Calculated properties

compound & symmetry & case & experimental value & theory & remark & result \\
\hline
CuGdO$_{2}$ & R$\bar{3}$m & - & - & PBEsol+U+SOC & - & magnetic moment 1.7 μB/atom \\
FeBa$_{2}$F$_{6}$ & I4/mmm & - & - & MACE-MPA-0 (machine-learned potential) & doubtful: it relaxed to a cell whose proportions differ from the given one's by over 8% & elastic modulus C$_{44}$ 14.64 GPa; ν$_{VRH}$ 0.361; polycrystalline longitudinal elastic wave velocity v$_{l}$ 3.948 km s⁻¹; aggregate shear-wave velocity V$_{S}$ 1.840 km s⁻¹; Debye temperature from elastic constants 242.0 K \\
AlGa$_{5}$N$_{3}$As$_{3}$ & Cm & - & - & PET-MAD-S 1.6 (machine-learned potential) & - & Debye temperature from elastic constants 424.0 K \\
Ni$_{2}$Co$_{3}$Ru & Amm2 & - & - & HISS & - & computed E$_{g}$ 0.0 eV \\
C$_{9}$H$_{10}$N$_{2}$ & P2$_{1}$ & - & - & GLLB-SC & - & computed E$_{g}$ 6.0 eV \\
1T-titanium(IV) sulfide & - & ε_[0001] = +1%, uniaxial & unstrained TiS2 (CdI2 type, P-3m1): band gap 0.3 eV (single crystal) & sX-LDA & - & computed E$_{g}$ 0.4 eV \\
B2 RuAl & Pm-3m & +4.5% shear strain between [001] and [110] & unstrained RuAl (Pm-3m): band gap 0 eV (metallic, no gap) & r²SCAN & - & computed E$_{g}$ 0.0 eV \\
Hg$_{2}$Zn$_{2}$SSe$_{3}$ & P3m1 & +1.6% equibiaxial strain in (0001) & - & r²SCAN & - & energy relative to the unstrained structure 3.848 meV atom⁻¹; avg. in-plane stress (+ = tension) 1.562 GPa \\
VTaRu$_{2}$O$_{8}$ & Imm2 & +2.4% equibiaxial strain in (010) & - & PBEsol & - & DOS within ~0.4 eV of E$_{F}$ 0.422 states/eV per atom; energy relative to the unstrained structure 19.52 meV atom⁻¹; avg. in-plane stress (+ = tension) 11.56 GPa \\
In2GeSTe2 & P3m1 & - & - & PET-MAD-S 1.6 (machine-learned potential) & - & lowest Γ-point phonon frequency excluding acoustic modes (imaginary reported as negative) 44.25 cm^-1 \\
CuFeBr2I2 & P1 & +1% biaxial strain in the (010) plane & - & r²SCAN & - & electron effective mass 5.40 m0 \\
AlCu$_{3}$Pt & Imm2 & shear strain of +3.38% between the [001] and [100] directions & - & PBEsol & - & computed E$_{g}$ 0.0 eV \\
Lu2TaN3O & Immm & - & - & HISS & doubtful & orientationally averaged effective hole mass (harmonic average) 0.302 m0 \\
hexagonal plutonium(III) oxide & - & ε_[11$\bar{2}$0] = +2.4%, uniaxial & - & HSE06 & doubtful & computed E$_{g}$ 1.6 eV \\
Zr2CrMnCo2 & Cmcm & +1.5% biaxial strain in the (100) plane & - & SevenNet-l3i5 (machine-learned potential) & - & energy relative to the unstrained structure 5.292 meV atom⁻¹; avg. in-plane stress (+ = tension) 3.841 GPa \\
InBr & Cmcm & -1.5% biaxial strain in the (010) plane & - & PET-OMAD-S+D3(BJ) (machine-learned potential) & - & lowest Γ-point phonon frequency excluding acoustic modes (imaginary reported as negative) 21.10 cm^-1 \\
CrLi$_{2}$NaO$_{4}$ & I$\bar{4}$2m & - & - & r²SCAN & - & lattice parameter along the a axis 4.950 Å; c 7.323 Å; ρ 2.830 g/cm3; average nearest-neighbor distance ⟨d$_{NN}$⟩ 1.855 Å; shortest Li–neighbor distance in the first coordination shell 1.971 Å; first-shell Li bond distance (max.) 1.971 Å \\
Ga$_{3}$B$_{3}$As$_{4}$Sb$_{2}$ & P3m1 & - & - & MACE-MPA-0 (machine-learned potential) & - & bulk modulus B 72 GPa \\
tetragonal scheelite BVO & I4$_{1}$/a & ε_[001] = -3%, uniaxial & - & vdW-DF2 & - & computed lowest direct band-gap energy E$_{dir}$ 2.295 eV \\
Li2Sc2SiS6 & Cc & - & - & r²SCAN & doubtful & orientationally averaged effective hole mass (harmonic average) 1.795 m0 \\
AlHgCsCl$_{6}$ & P312 & - & - & PET-OMat-S (machine-learned potential) & without LO-TO splitting & highest optical phonon frequency at Γ 333 cm^-1 \\
NiHf$_{4}$ & Ibam & - & - & PET-OMat-S (machine-learned potential) & - & bulk modulus B 106 GPa \\
Ca2PdRh3Ge2P2 & C2 & - & - & PBEsol & - & DOS within ~0.2 eV of E$_{F}$ 0.543 states/eV per atom \\
aluminium niobate & P2$_{1}$2$_{1}$2 & -1% equibiaxial strain in (100) & - & DSH & - & computed E$_{g}$ 4.6 eV \\
Pt$_{2}$TiSi$_{6}$ & P$\bar{3}$m1 & cell parameters taken from TiNi$_{2}$Si$_{6}$ & - & vdW-DF-C09 & - & DOS within ~0.2 eV of E$_{F}$ 0.393 states/eV per atom \\
Li$_{4}$BaSb$_{2}$ & R$\bar{3}$m & - & - & PBEsol & - & orientationally averaged effective hole mass (harmonic average) 0.319 m0 \\
CrMn$_{2}$GeS$_{6}$ & R3 & +4.5% strain along the [0001] axis, no transverse cell relaxation & - & PBEsol & - & average nearest-neighbor distance ⟨d$_{NN}$⟩ 2.308 Å; shortest Ge–neighbor distance in the first coordination shell 2.437 Å; first-shell Ge bond distance (max.) 2.507 Å \\
CH5NS2 & Pc & at 4 GPa & - & HSE06+D3 & - & volume 11 Å³/atom \\
Cu$_{5}$Ag & P$\bar{6}$2m & - & - & PET-MAD-S 1.6 (machine-learned potential) & - & Voigt–Reuss–Hill shear modulus 43.04 GPa; Hill-averaged Young's modulus 116.1 GPa; elastic modulus C$_{11}$ 185.7 GPa; elastic modulus C$_{12}$ 106.4 GPa; elastic modulus C$_{13}$ 86.17 GPa; elastic modulus C$_{33}$ 220.2 GPa \\
Ga$_{4}$Pb$_{4}$GeS$_{12}$ & P$\bar{4}$2$_{1}$c & +3.6% equibiaxial strain in (001) & - & PBEsol & - & energy relative to the unstrained structure 11.04 meV atom⁻¹; avg. in-plane stress (+ = tension) 2.020 GPa \\
Tl2RhCl2Br4 & C2/m & - & - & r²SCAN & - & ρ 5.971 g/cm3; average nearest-neighbor distance ⟨d$_{NN}$⟩ 2.566 Å; lattice parameter along the a axis 11.76 Å; b 7.210 Å; c 7.417 Å; lattice angle β of the conventional cell 127.1 deg \\
Mo2Ag3Co3 & Amm2 & - & - & OFR2 & doubtful & DOS within ~0.2 eV of E$_{F}$ 0.959 states/eV per atom; spin polarization ratio near the Fermi energy -0.33 %; largest on-site spin moment 1.035 Bohr magnetons \\